Formula & Space group & Case & experiment & Functional & Result \\
\hline
NiSnTe$_3$ & P6$_3$/mmc & - & - & r²SCAN+rVV10 & density 6.69 g/cm³; energy above competing phases 154 meV/atom; cohesive energy 3.28 eV/atom; states at Fermi level 0.60 per eV per atom \\
B$_2$Ni$_2$Tc & Imm2 & - & - & r²SCAN & net moment 0.00 μB per atom \\
Os$_3$SiU$_2$ & P6$_3$/mmc & - & - & the learned potential PET-OMATPES, at its own relaxed structure and not DFT's & volume in a learned potential, at its own relaxed structure 16.76 Å³ per atom; formation energy in a learned potential, at its own relaxed structures -0.460 eV per atom; energy above rivals in a learned potential, at its own relaxed structures 16 meV per atom \\
CsBi2VO6 & Cc & - & - & r²SCAN+rVV10 & volume 17.6 Å³ per atom \\
Ca$_3$Co$_2$LaN$_4$Ni$_2$ & P$\bar{4}$ & - & - & r²SCAN & largest atomic moment 1.32 μB; magnetisation 0.19 T; size of the spin polarisation at Fermi level 86 %; lead of parallel spins over the best other order 12 meV per magnetic atom \\
BCoMnO$_5$ & P2$_1$/c & - & - & r²SCAN & density 5.08 g/cm³; energy above competing phases 44 meV/atom; cohesive energy 5.46 eV/atom \\
YPO4 & P21/c & - & YPO4 (I41/amd): volume = 11.90 Å³/atom (diffraction) & r²SCAN & volume 11.3 Å³ per atom \\
Ir$_3$O$_8$Ti & Immm & - & - & r²SCAN & volume 10.6 Å³ per atom \\
AlCo$_6$Ge & P4/mmm & - & - & r²SCAN & energy of formation -0.13 eV per atom \\
ScSi2O6 & P-1 & - & - & r²SCAN & net moment 0.00 μB per atom \\
tetragonal HfO$_2$ & - & gap: HSE06, wavelength: 589, thickness: 500 & HfO2 (phase not stated): refractive index = 1.95 (infrared) & r²SCAN with independent particles and HSE06's gap, at long wavelengths & long-wave refractive index by independent particles 2.10; long-wave birefringence by independent particles 0.087 \\
Ba4CuInBi4 & Amm2 & - & - & r²SCAN & density 6.63 g/cm³; energy above competing phases 50 meV/atom; cohesive energy 3.23 eV/atom; states at Fermi level 0.01 per eV per atom \\